{"formula": "TbHoFe4", "sg": "F-43m", "xc": "r²SCAN", "remark": "4f moments left out", "largest atomic magnetic moment [μB]": 2.55, "magnetization [T]": 0.91, "abs(P(EF)) [%]": 73, "magnetic energy difference ΔE = E_other − EFM (lowest-energy other order) [meV per magnetic atom]": 76}
{"formula": "m-zirconium dioxide", "xc": "r²SCAN", "crystal density [g cm⁻³]": 5.78, "formation energy with respect to competing phases [meV atom⁻¹]": -364, "cohesive energy of the solid [eV per atom]": 7.53, "experimental value": "density = 5.89 g/cm³ (baddeleyite, specific gravity), cohesive energy = 7.59 eV per atom (atomization enthalpy at 298 K, from measured heats, thermochemical cycle)"}
{"formula": "scheelite-type YVO4", "sg": "I41/a", "xc": "r2SCAN+rVV10", "average volume per atom [Å³/atom]": 11.7, "experimental value": "YVO4 (I41/amd): volume = 13.28 Å³/atom (diffraction)"}
{"formula": "CdInSbTe", "sg": "R3m", "xc": "HSE06+D3", "net magnetization [μB/atom]": 0.00}
{"formula": "ZrAl4C4", "sg": "P-3m1", "xc": "hybrid HSE06, Reuss's bound at 300 K", "KR (300 K, HSE06) [GPa]": 182.3}
{"formula": "stannite Cu2ZnGeS4", "sg": "I-42m", "xc": "DD-r2SCANH with spin-orbit coupling", "bandgap difference (lowest direct − fundamental, DD-r2SCANH) [eV]": 0.00}
{"formula": "AgAlTe2", "sg": "I-42d", "xc": "Boltzmann equation in r2SCAN", "proportion of κL due to wave-like phonon tunnelling at room temperature (Boltzmann equation, r2SCAN) [%]": 5.00, "ratio of largest to smallest principal lattice thermal conductivity at room temperature from the phonon Boltzmann equation at the r²SCAN level": 1.04, "lowest principal lattice thermal conductivity at room temperature from the phonon Boltzmann equation with r2SCAN force constants [W/(m K)]": 1.58, "average frequency-normalised phonon linewidth at room temperature (Boltzmann transport, r2SCAN) [%]": 2.60, "average lattice thermal conductivity at room temperature (r2SCAN) [W/(m K)]": 1.6}
{"formula": "NdAgO2", "sg": "R-3m", "case": "(01-12) facet", "xc": "r²SCAN", "remark": "4f levels left out", "valence band maximum below the vacuum level [eV]": 5.09}
{"formula": "NaFeSnO4", "sg": "P21/c", "xc": "r2SCAN+U", "heat of formation [eV per atom]": -1.88}
{"formula": "In2SnO4", "sg": "Ama2", "xc": "r²SCAN", "crystal density [g cm⁻³]": 5.29, "formation energy with respect to competing phases [meV atom⁻¹]": 248, "cohesive energy of the solid [eV per atom]": 4.25}
{"formula": "Sr3WO6 (tristrontium tungstate)", "sg": "P21/c", "xc": "HSE06", "theoretical Eg [eV]": 4.55}
{"formula": "Hf2TaMn3", "sg": "P-3m1", "case": "(10-11) facet", "xc": "r²SCAN", "surface energy γ [J m⁻²]": 1.69}
{"formula": "La3GaO6", "sg": "Cmc21", "xc": "r2SCANh", "heat of formation [eV per atom]": -3.37}
{"formula": "Sc11Ru4", "sg": "Fm-3m", "case": "(311) facet", "xc": "r²SCAN", "surface energy γ [J m⁻²]": 1.56}
{"formula": "Cs2TeSe3", "sg": "P21/c", "xc": "Boltzmann equation in r2SCAN+rVV10", "proportion of κL due to wave-like phonon tunnelling at room temperature (Boltzmann equation, r2SCAN) [%]": 39.99, "ratio of largest to smallest principal lattice thermal conductivity at room temperature from the phonon Boltzmann equation at the r²SCAN level": 1.23, "lowest principal lattice thermal conductivity at room temperature from the phonon Boltzmann equation with r2SCAN force constants [W/(m K)]": 0.23, "average frequency-normalised phonon linewidth at room temperature (Boltzmann transport, r2SCAN) [%]": 6.94, "average lattice thermal conductivity at room temperature from the Boltzmann transport equation with r2SCAN [W/(m K)]": 0.27}
{"formula": "Lu3Pt4", "sg": "R-3", "xc": "r²SCAN", "heat of formation [eV per atom]": -1.32}